DFT results

NbFePtPd [I-4m2] by DFT-r2SCAN => theoretical VBM–CBM gap 0.0 eV
Ba10CaLa [I4/mmm] by DFT-HSE06 => theoretical VBM–CBM gap 0.0 eV
Bi2Se2Te [Immm] by DFT-HSE06 => theoretical VBM–CBM gap 0.9 eV [measured: Bi2Se2Te (alloy, R-3m): band gap 0.25 eV (ARPES at 10-80 K)]
ordered MgAuAl0.75Ga0.25 [P-43m] by TM => theoretical VBM–CBM gap 0.0 eV
TiO2 [Pmmn] by DFT-HSE06 => theoretical VBM–CBM gap 4.7 eV [measured: TiO2 (I41/amd): band gap 3.17 eV (powder, 295 K, diffuse reflectance)]
KSnS3 [P-1], -4.5% biaxial strain in the (001) plane by DFT-HSE06 => theoretical VBM–CBM gap 2.3 eV
HgGaBr4 [P-1] by B1WC => theoretical VBM–CBM gap 3.4 eV
AlIn3Se4 [Pm-3m], on the lattice of AlIn3Te4 by DFT (LDA) => theoretical VBM–CBM gap 0.0 eV
Ga4TeSeS2 [Cm], +2% biaxial strain in the (100) plane by HSEsol => theoretical VBM–CBM gap 1.2 eV
ordered ZnSn0.5Ge0.5P2 [I-4] by GW (G0W0@HSE06) => theoretical VBM–CBM gap 2.1 eV
m-zirconia, -1.2% uniaxial strain along [010] by evGW0@r²SCAN => theoretical VBM–CBM gap 5.5 eV [measured: unstrained ZrO2 (P21/c): band gap 5.5 eV]
YAuNiGe2 [I-4m2] by HSE03 => theoretical VBM–CBM gap 0.0 eV
GaAlBSb3 [Imm2] by PBEsol+D3(BJ)-ATM (remark: doubtful: the gap is so narrow that the bands may be crossed or inverted) => theoretical VBM–CBM gap 0.0 eV
ordered SnSi0.25Ge0.75Se3 [P1] by DFT-HSE06 => theoretical VBM–CBM gap 1.6 eV
magnesium germanium nitride [R-3m], -3% biaxial strain in the (10-10) plane, other dimensions held by r²SCANh => theoretical VBM–CBM gap 4.0 eV [measured: MgGeN2 (Pna21): band gap 4.28 eV (film, optical transmittance)]
ordered Sn0.2Si0.8 [C2/m], on the lattice of GeSi4 by DFT-r2SCAN => theoretical VBM–CBM gap 0.2 eV
ordered Zn0.75Hg0.25S [Amm2] by DFT-HSE06 => theoretical VBM–CBM gap 2.2 eV
ordered Ba0.5Ca0.5CdAg [P-3m1], on the lattice of BaCaAu2Ag2 by DFT-r2SCAN => theoretical VBM–CBM gap 0.0 eV
GaAl3P3Sb [Cm], -2% uniaxial strain along [010] by DFT-HSE06 => theoretical VBM–CBM gap 0.9 eV
TaVCu6Zn4 [I4/mmm], +1.2% shear strain between [110] and [001] by HISS (remark: doubtful: it relaxed to a cell whose proportions differ from the given one's by over 8%) => theoretical VBM–CBM gap 0.0 eV
NbRuMo2 [P4/mmm] by DFT-r2SCAN => theoretical VBM–CBM gap 0.0 eV
Lu2BiPO6 [R3m] by DFT-r2SCAN (remark: doubtful: two programs disagree under PBEsol) => theoretical VBM–CBM gap 3.2 eV
ZnHfBi [P4/nmm] by HISS => theoretical VBM–CBM gap 0.0 eV
ZnGa2SeSTe2 [P1], -1% biaxial strain in the (100) plane by DFT (LDA) => theoretical VBM–CBM gap 1.3 eV